First-principles data

crystal	symmetry	observed	method	result
chalcopyrite InCuTe₂	-	a = 6.179, c = 12.36 Å	vdW-DF3-opt2	lattice constant a 6.240 Å; lattice constant c 12.525 Å
Cu₃KS₂	C2/m	volume 18.23 Å³/atom (diffraction)	r2SCAN+rVV10	volume 17.4 Å³/atom
Ba-I	-	cohesive energy 1.81 eV per atom	r²SCAN	cohesive energy 2.03 eV per atom
CeCoIn5	P4/mmm	-	HSE06	formation energy -0.33 eV/atom
orthorhombic CaH₂	-	volume 12.25 Å³/atom (150 K, diffraction)	HSE06+D3	volume 11.2 Å³/atom
Cr₂HgSe₄	Fd3̄m	ordered moment 3 μB (for Cr, 2 K, saturation magnetization per Cr ion)	BEEF-vdW	spin moment of Cr 2.96 μB
cyanospinel K₂ZnC₄N₄	-	-	vdW-DF2	elastic constant C33 26.8 GPa; elastic constant C44 3.1 GPa; elastic constant C66 3.1 GPa
hexagonal close-packed Os	-	longitudinal speed of sound 5750 m/s (polycrystal, 293 K), transverse speed of sound 3340 m/s (hcp), Debye temperature 500 K (0 K)	revPBE+D3	longitudinal speed of sound 5.98 km/s; transverse speed of sound 3.56 km/s; Debye temperature 488 K
Cu₂O₅S	C2/m	a = 9.355, b = 6.312, c = 7.628 Å (monoclinic dolerophanite, C2/m setting, x-ray diffraction, on the paper's own axes)	r2SCAN+D4	lattice constant a 9.300 Å; lattice constant b 6.273 Å; lattice constant c 7.584 Å; cell angle β 122.02 degrees
ICl	P2₁/c	formation enthalpy -8.44 kcal/mol (α, 298 K)	optB88-vdW	formation energy -0.27 eV/atom
ZnLa₂BaO₅	I4/mcm	-	GGA-PBEsol	electronic permittivity 4.90
rutile FeF₂	-	bulk modulus 100 GPa	MS2	bulk modulus 106 GPa
MnBaO₃	P6₃mc	-	r2SCAN+rVV10, with HSE06's ε∞	static dielectric constant 29.8
B2 PdAl	Pm-3m	-	r²SCAN	volume 14.2 Å³/atom
Lu2O3	Ia-3	a = 10.391 Å	B3LYP	lattice constant a 10.472 Å
cubic Laves phase Ir₂La	-	-	GGA-PBEsol	formation energy -0.69 eV/atom
MnP-type PdGe	Pnma	a = 5.782, b = 3.481, c = 6.259 Å (on the paper's own axes)	LAK	lattice constant a 5.903 Å; lattice constant b 3.565 Å; lattice constant c 6.495 Å
Hf2InC MAX phase	P63/mmc	Debye temperature 330 K (211 MAX phase, calorimetric)	BEEF-vdW	longitudinal speed of sound 4.77 km/s; transverse speed of sound 2.89 km/s; Debye temperature 363 K
BiCsGeS₄	P2₁/c	-	revPBE+D3	lattice constant a 6.481 Å; lattice constant b 6.765 Å; lattice constant c 19.006 Å; cell angle β 110.16 degrees
In₃Lu₅	P6₃/mcm	-	MS2	lattice constant a 8.766 Å; lattice constant c 6.243 Å
chalcopyrite ZnSiP2	I-42d	a = 5.399, c = 10.45 Å (chalcopyrite, single crystal X-ray diffraction)	rev-vdW-DF2	lattice constant a 5.394 Å; lattice constant c 10.504 Å
Ni₃P	I4̄	-	MS2	magnetic moment 0.00 μB/atom
gupeiite (Fe₃Si)	-	ordered moment 2.3 μB (D03, for Fe, B site, approximate, neutron diffraction)	PBE0	spin moment of Fe 2.99 μB
Cu₂CeSi₂	I4/mmm	bulk modulus 120 GPa	PET-OMat, Reuss's bound at 300 K, on a structure that the potential relaxed and DFT didn't	bulk modulus 94 GPa